{"compound": "Y4Hf5N10(10-2) slab", "space_group": "C2/m", "method": "r²SCAN", "specific surface energy [J m-2]": 1.4}
{"compound": "KRh3O6(001) slab", "space_group": "Cmcm", "method": "r²SCAN", "specific surface energy [J m-2]": 0.3}
{"compound": "ZnAlPSe", "space_group": "Pmn21", "method": "r²SCAN", "magnetic moment per atom [μB/atom]": 0.0}
{"compound": "LiY7SnSi7", "space_group": "Pmmn", "method": "r²SCAN", "magnetic moment per atom [μB/atom]": 0.0}
{"compound": "Al32AsP31", "space_group": "P-43m", "system": "neutral missing Al atom (V_Al), Al-rich", "method": "r²SCAN", "ΔEf [eV]": 5.2}
{"compound": "2H-NbSe2", "measured": "density = 6.3 g/cm³ (2H)", "method": "r²SCAN+rVV10", "calculated density [g cm⁻³]": 6.22, "energy relative to competing phases [meV per atom]": -48, "cohesive energy (E_coh) [eV/atom]": 5.07, "N(EF) [per eV per atom]": 0.33}
{"compound": "BaSi2S5", "space_group": "I-42m", "method": "r²SCAN", "volume per atom [Å3/atom]": 32}
{"compound": "BaZrSb2(101) slab", "space_group": "I-42d", "method": "r²SCAN+rVV10", "remark": "perhaps lowered by a distortion", "specific surface energy [J m-2]": 0.5}
{"compound": "Mg6Cu6Be", "space_group": "R-3m", "method": "r²SCAN", "calculated density [g cm⁻³]": 4.64, "cohesive energy (E_coh) [eV/atom]": 2.97, "N(EF) [per eV per atom]": 0.311}
{"compound": "LiGdHg14Be4Se20(1-10) slab", "space_group": "P1", "method": "r²SCAN+rVV10", "specific surface energy [J m-2]": 0.4}
{"compound": "(NH4)4KMgZn6In2F21", "space_group": "C2", "method": "r²SCAN", "magnetic moment per atom [μB/atom]": 0.0}
{"compound": "BiB2Se4", "space_group": "P4/nnc", "method": "r²SCAN+rVV10", "volume per atom [Å3/atom]": 22}
{"compound": "TaVO5(011) slab", "space_group": "Pnma", "method": "r²SCAN", "specific surface energy [J m-2]": 0.7}
{"compound": "TbH2Cl", "space_group": "R-3m", "method": "HSE06+D3", "calculated density [g cm⁻³]": 5.84, "energy relative to competing phases [meV per atom]": -18}
{"compound": "cubic Cu2Se(210) slab", "method": "r²SCAN", "remark": "perhaps lowered by a distortion", "specific surface energy [J m-2]": 0.1}
{"compound": "Ca3Al2Hf2SiO12", "space_group": "I4122", "system": "site: Ca2", "method": "PBEsol ΔSCF, scaled to measurement", "estimated lowest 4f→5d absorption energy of Ce³⁺ [eV]": 2.99}
{"compound": "IrZnAl2", "space_group": "P4/mmm", "method": "r²SCAN+rVV10", "calculated density [g cm⁻³]": 9.05, "cohesive energy (E_coh) [eV/atom]": 4.61, "N(EF) [per eV per atom]": 0.251}
{"compound": "KNaCu2TeS", "space_group": "Pmmn", "method": "r²SCANh", "magnetic moment per atom [μB/atom]": 0.0}
{"compound": "GeSiS3", "space_group": "P21", "method": "r²SCAN+rVV10", "formation energy from the elements [eV/atom]": -0.5}
{"compound": "BaAl2ON2", "space_group": "Pca21", "method": "r²SCAN+rVV10", "volume per atom [Å3/atom]": 14}
{"compound": "Ta8InTe", "space_group": "P4/nmm", "method": "r²SCAN+rVV10", "calculated density [g cm⁻³]": 13.88, "energy relative to competing phases [meV per atom]": 43, "cohesive energy (E_coh) [eV/atom]": 7.24, "N(EF) [per eV per atom]": 0.92}
{"compound": "HgZnIn4Se8", "space_group": "F-43m", "method": "r²SCAN+rVV10", "magnetic moment per atom [μB/atom]": 0.0}
{"compound": "VMo2Si6", "space_group": "C222", "method": "OFR2", "calculated density [g cm⁻³]": 5.83, "N(EF) [per eV per atom]": 0.29}
{"compound": "Cu2HfI6", "space_group": "P-3", "system": "(10-12) surface", "method": "r²SCAN+rVV10", "specific surface energy [J m-2]": 0.1}
{"compound": "CuMn15Se15At", "space_group": "Cm", "method": "HSE", "magnetic moment per atom [μB/atom]": 0.0}
{"compound": "Be3B7N7Te3", "space_group": "P-1", "system": "interstitial H", "method": "the study of a defect in DD-RSH-CAM (with r²SCAN+rVV10's lattice and size correction)", "donor level below the CBM (DD-RSH-CAM) [eV]": 1.96, "DD-RSH-CAM acceptor ionisation energy of the defect, measured from the valence band edge [eV]": 1.10, "deepest defect level from the nearest band edge (DD-RSH-CAM) [eV]": 1.10, "formation energy of interstitial H⁺ with the Fermi level at the valence band maximum (DD-RSH-CAM, H2 gas reference) [eV]": 1.12}
{"compound": "Pt2Zn", "space_group": "Pmma", "method": "r²SCAN", "volume per atom [Å3/atom]": 15}
{"compound": "MnCr2O6(101) slab", "space_group": "P42/mnm", "method": "r²SCAN", "specific surface energy [J m-2]": 1.1}
{"compound": "CuMg12BS14", "space_group": "P1", "method": "r²SCANh", "magnetic moment per atom [μB/atom]": 0.0}
{"compound": "GaAl2BC3", "space_group": "P63mc", "method": "r²SCAN+rVV10", "volume per atom [Å3/atom]": 11}
{"compound": "AlTi15O32", "space_group": "Fmmm", "method": "r²SCAN+U", "volume per atom [Å3/atom]": 10}
{"compound": "RbTiO3", "space_group": "C2/m", "method": "r²SCAN", "volume per atom [Å3/atom]": 16}